DFT results

Calculations on MoIr [R-3m] (+1.5% biaxial strain in the (0001) plane) with SevenNet-0 (machine-learned potential) yield a volume of 15.3 Å³/atom. Experiment gives unstrained MoIr (Pmma) a volume of 14.64 Å³/atom (diffraction).

Calculations on the indium gallium nitride In2GaN3 [P-3m1, No. 164] (+1.5% isotropic strain within the (10-10) plane) with DFT-LDA yield a volume of 11.4 Å³/atom.